DFT results

Q: What does DFT (PBEsol) give for a (010)-oriented slab of CoFe (~8 Å thick ({110} of the parent cubic lattice))?
A: The lattice parameter a is 2.783 Å, the b lattice parameter is 3.943 Å, the mean nearest-neighbour (NN) spacing is 2.379 Å and the geometric thickness (center to center of the outermost atoms) is 6.088 Å.

Q: What does DFT-LDA give for a nanosheet of ordered SnSe1.5S0.5?
A: The EA is 5.56 eV.

Task: estimate the DFT (PBEsol) result for the CoCu2 (110) surface (Fm-3m, no. 225) (thickness t = 5.9 Å) (remark: doubtful: it includes the strain energy of another functional's geometry).
Answer: surface energy σ 1.85 J m⁻²

Task: estimate the AM05 result for AsFeRe (P-62m, no. 189).
Answer: DOS near E_F (about ±0.4 eV) 0.824 states/eV per atom, spin polarisation near the Fermi level 2.72 % and maximum atom-resolved spin moment 0.301 Bohr magnetons

Q: What does DFT (PBEsol) give for ordered CaTe0.25Se0.75 (Pm-3m, no. 221)?
A: The Debye temperature (elastic) is 306.8 K.

Task: estimate the MACE-MPA-0 (machine-learned potential) result for the point defect C_N in cubic aluminum nitride (F-43m, no. 216) (1 out of 27).
Answer: energy of substitution 3.55 eV

Task: estimate the PET-OMat-S (machine-learned potential) result for Pd3Pt2 (C2/m, no. 12).
Answer: E_f -0.04 eV per atom

Q: What does PBE+D3(BJ) give for the point defect Al_Te[0] (4-fold site) in AlNaTe2 (Amm2, no. 38) (36-atom host supercell)?
A: The DOS near E_F (about ±0.4 eV) is 0.386 states/eV per atom.

Q: What does DFT (PBEsol) give for ordered ZnTe0.25S0.75 (P-43m, no. 215)?
A: The maximum zone-centre vibrational frequency of the computational cell is 290.6 cm^-1 and the mixing enthalpy with respect to F-43m ZnTe and F-43m ZnS is 51.61 meV atom⁻¹.

Measurements on Fe (phase not stated) find a work function of 4.5 eV (single crystal, (110) face, stepped surface).
Q: What does DFT (PBEsol) give for a (110)-oriented surface of Fe (iron) (Fm-3m, no. 225) (thickness t = 6.0 Å) (remark: doubtful)?
A: The E_vac − E_F is 4.48 eV.

Q: What does PET-OMat-S (machine-learned potential) give for the point defect Sb_Si (site 2 of 2) in HfO8Si2Sn (I-4m2, no. 119) (1 out of 6)?
A: The energy of substitution is 6.55 eV.

In experiments on FeSe (P4/nmm), the work function is 5.05 eV (on the (001) face, by laser photoemission, on a cleaved crystal).
Task: estimate the DFT-LDA result for a nanosheet of FeSe (iron(II) selenide) (P4/nmm, no. 129) (4-layer slab) (remark: doubtful).
Answer: E_vac − E_F 4.20 eV

Task: estimate the DFT (PBE) result for the point defect V_In[0] (4-fold site) in BaIn2O5Sr (Cc, no. 9) (36-atom host supercell) (remark: doubtful: the moment doesn't fit the electron count, so bands are partly filled on this k-mesh).
Answer: total spin moment per cell 2.778 Bohr magnetons and maximum atom-resolved spin moment 0.714 Bohr magnetons

Task: estimate the DFT (PBEsol) result for cubic perovskite lead metagermanate.
Answer: lattice parameter a 3.842 Å

Q: What does PBE+D3(BJ) give for NbS2Se2Ta (P-6m2, no. 187)?
A: The lattice parameter a is 3.364 Å and the unit-cell parameter c is 12.26 Å.

Q: What does r2SCAN meta-GGA give for cubic cesium silver antimony chloride (remark: doubtful: it includes the strain energy of another functional's geometry)?
A: The E_f is -1.51 eV per atom.

Q: What does EAM (force field) give for the AlCu (11-20) surface (P-6m2, no. 187) (thickness t = 5.5 Å)?
A: The surface energy σ is 1.42 J m⁻².

Q: What does DFT (PBEsol) give for the point defect V_Ge[0] (site 3 of 3) in ordered Si0.125Ge0.875 (R3m, no. 160) ((111) biaxial strain ε = +1.6%, 32-atom cell, Si-rich limit)?
A: The defect formation enthalpy ΔH_f is 3.03 eV.

Q: What does DFT (PBEsol) give for a neutral Ga vacancy (site 1 of 3) in Ga3AlO6 (Cm) (30-atom cell)?
A: The average outward relaxation of the first-neighbor shell around the defect is 0.168 Å and the largest atomic shift in the host crystal is 0.339 Å.

Q: What does PBE+U give for P substituting for O (next to 2 Ti) in BaTiO3 (Amm2) (1 in 18)?
A: The total spin moment per cell is 1 Bohr magnetons and the maximum atom-resolved spin moment is 0.582 Bohr magnetons.

Task: estimate the PBEsol+SOC result for the NbSc (11-20) surface (P-6m2, no. 187) (thickness t = 7.7 Å).
Answer: E_vac − E_F 3.19 eV

Q: What does r2SCAN meta-GGA give for ordered Sc0.5In0.5N (Pmmn, no. 59)?
A: The lattice parameter a is 3.260 Å, the b lattice parameter is 4.596 Å, the unit-cell parameter c is 6.448 Å, the ρ_calc is 6.454 g/cm3, the mean nearest-neighbour (NN) spacing is 2.258 Å and the minimum atomic pair distance r_min is 2.226 Å.

Q: What does r2SCAN meta-GGA give for LaTaO4 (lanthanum tantalate) (I-4m2, no. 119)?
A: The E_f is -3.36 eV per atom.

As measured, W0.5Mo0.5S2 (alloy, P63/mmc) has a band gap of 1.4 eV (photoluminescence at ambient conditions).
Q: What does DFT-LDA give for ordered W0.5Mo0.5S2 (Pmma, no. 51)?
A: The computed electronic band gap is 0.69 eV.

Q: What does AM05 give for the ordered WGe0.5Si1.5 (010) surface (Amm2, no. 38) (thickness t = 9.1 Å) (remark: doubtful)?
A: The DOS near E_F (about ±0.2 eV) is 0.485 states/eV per atom.

Q: What does r2SCAN meta-GGA give for the Mo3NbW2 (010) surface (Cmm2, no. 35) (thickness t = 4.5 Å) (remark: doubtful: it includes the strain energy of another functional's geometry)?
A: The surface energy σ is 2.96 J m⁻².

Q: What does DFT (PBEsol) give for a sheet of ZrPt3SeS7 (remark: doubtful: it includes the strain energy of another functional's geometry)?
A: The ΔE_mix vs. isostructural 2D Pt4SeS7 and 2D Zr4SeS7 is 55.71 meV atom⁻¹.

Q: What does DFT (PBEsol) give for the (110) surface of Cd2SSe (P4/mmm) (11.1 Å film) (remark: doubtful)?
A: The E_vac − E_F is 5.17 eV.

Task: estimate the LAK result for Ge2O8SiSn (P1, no. 1).
Answer: computed electronic band gap 3.95 eV

As measured, BN (hexagonal, P63/mmc) has a band gap of 5.9 eV (monolayer, 298 K, approximate value).
Task: estimate the DFT-LDA result for a sheet of BN (Fmm2) (5 layers).
Answer: computed electronic band gap 3.47 eV

Q: What does DFT (PBEsol) give for the GdY5 (010) surface (Amm2, no. 38) (thickness t = 3.6 Å)?
A: The mean nearest-neighbour (NN) spacing is 3.375 Å, the separation of the film's two opposite outermost atomic planes is 2.005 Å and the minimum atomic pair distance r_min is 3.367 Å.

Task: estimate the r2SCAN meta-GGA result for the Co3Ga (0001) surface (P63/mmc, no. 194) (thickness t = 4.0 Å).
Answer: net magnetic moment μ 1.35 μ_B/atom